Calculated properties

* ordered AlTe$_{0.25}$Se$_{0.5}$S$_{0.25}$ (#156), +1.6% uniaxial strain along [1-100]: HSE06@PBE calculated energy band gap 1.1 eV
* ordered Sn$_{0.5}$Si$_{0.25}$Ge$_{0.25}$O$_2$ (#47), -0.5% biaxial strain in the (001) plane: PBE+D3(BJ) calculated energy band gap 1.2 eV
* molybdenum(IV) selenide, freestanding sheet, +1% biaxial strain in its plane: HSE06@PBE calculated energy band gap 2.0 eV
* ordered Al$_{0.75}$In$_{0.25}$N (#215), at 4.5 GPa: DFT (PBEsol) calculated energy band gap 2.5 eV
* Na$_5$AgF$_6$ (#10), +2.4% uniaxial strain along [100]: PBE+D3 calculated energy band gap 2.5 eV
* 2H beta-gallium monoselenide: HSE06 hybrid DFT calculated energy band gap 1.8 eV; vs lab value: band gap = 2.0 eV
* Zn$_3$S$_2$Se (#156), +4.5% biaxial strain in the (0001) plane, other dimensions held: DFT (PBE) calculated energy band gap 1.1 eV
* ordered Sb$_2$Se$_{1.5}$Te$_{1.5}$ (#31), -0.5% biaxial strain in the (010) plane: PBE+D3(BJ) (remark: doubtful: the k-points may have missed a band edge, or a crossing of bands) calculated energy band gap 0.3 eV; vs lab value: unstrained Sb2Se1.5Te1.5 (alloy): optical gap = 0.09 eV (optical properties)
* HfSn$_2$S$_6$ (#12), at 6 GPa: HSE06@PBE calculated energy band gap 0.8 eV
* MgSnS$_2$ (#123): r2SCAN meta-GGA calculated energy band gap 0.0 eV
* Pd$_5$In$_3$ (#55), +1% biaxial strain in the (010) plane: DFT (PBE) calculated energy band gap 0.0 eV
* W3MoTe8 (Pm), +3% biaxial strain in the (001) plane, other dimensions held: PBE+D3(BJ) calculated energy band gap 0.0 eV
* CoNiSi$_2$Ge$_2$ (#166): DFT (PBEsol) calculated energy band gap 0.0 eV
* GeSi$_2$N$_4$ (#74), +2.4% uniaxial strain along [100]: PBE+D3 calculated energy band gap 1.7 eV
* ordered Sc$_{0.75}$In$_{0.25}$N (#221), -0.8% biaxial strain in the (001) plane: mBJ calculated energy band gap 1.3 eV
* SrMgGe (#216): HSEsol calculated energy band gap 1.3 eV
* ordered In$_{0.5}$Ga$_{0.5}$AlSe$_3$ (#146), +1.2% biaxial strain in the (0001) plane: optB88-vdW calculated energy band gap 0.0 eV
* ordered Mg$_{0.5}$Zn$_{0.5}$HfO$_3$ (#146): HSE06@PBE calculated energy band gap 6.3 eV
* zincite (zinc monoxide), -1.6% uniaxial strain along [1-100]: HSE06@PBE calculated energy band gap 2.4 eV; vs lab value: unstrained ZnO (wurtzite, P63mc): band gap = 3.35 eV (300 K, direct)
* alpha-cristobalite silicon(IV) oxide, +1% uniaxial strain along [110]: PBE0@PBE calculated energy band gap 8.0 eV; vs lab value: unstrained SiO2 (phase not stated): band gap = 8.95 eV
* zinc-blende aluminum monophosphide (#216): PBE+SOC calculated energy band gap 1.6 eV; vs lab value: band gap = 2.45 eV (300 K)
* barium yttrium niobate (#225), -4.5% uniaxial strain along [111]: HSE06 hybrid DFT calculated energy band gap 4.2 eV; vs lab value: unstrained Ba2YNbO6 (Fm-3m): band gap = 3.8 eV (powder, diffuse reflectance)
* TiTa$_6$ (#148), +2.25% biaxial strain in the (0001) plane: DFT (PBEsol) calculated energy band gap 0.0 eV
* CaMgCuO$_3$ (#44), at 8 GPa: RPBE+D3 calculated energy band gap 0.0 eV
* B1 lithium chloride: r2SCAN+D3(BJ) calculated energy band gap 7.6 eV; vs lab value: band gap = 9.4 eV (NaCl structure)
* Sc4InN5 (I4/m), +1% biaxial strain in the (001) plane: r2SCAN meta-GGA calculated energy band gap 1.3 eV
* defect chalcopyrite mercury selenogallate (#82), +0.75% uniaxial strain along [001]: DFT-LDA calculated energy band gap 0.9 eV; vs lab value: unstrained HgGa2Se4 (I-4): band gap = 2.08 eV (experimental column of Table 2)
* zinc-blende HfC (F-43m), +2.4% uniaxial strain along [111], other dimensions held: PBE0@PBE (remark: doubtful: the step to a band edge, which was taken from another method's bands, may not hold here) calculated energy band gap 1.6 eV
* WS2 (P63/mmc): DFT-LDA calculated energy band gap 0.8 eV; vs lab value: band gap = 1.3 eV (2H, indirect)
* anatase-type zirconium(IV) oxide: GW (G₀W₀@PBEsol) calculated energy band gap 5.8 eV; vs lab value: ZrO2 (phase not stated): band gap = 5.8 eV
* delafossite CuYO2 (R-3m): LAK calculated energy band gap 3.0 eV; vs lab value: CuYO2 (phase not stated): optical gap = 3.5 eV
* FeRhPtAl (Pmmm), +1% uniaxial strain along [010]: DFT (PBEsol) calculated energy band gap 0.0 eV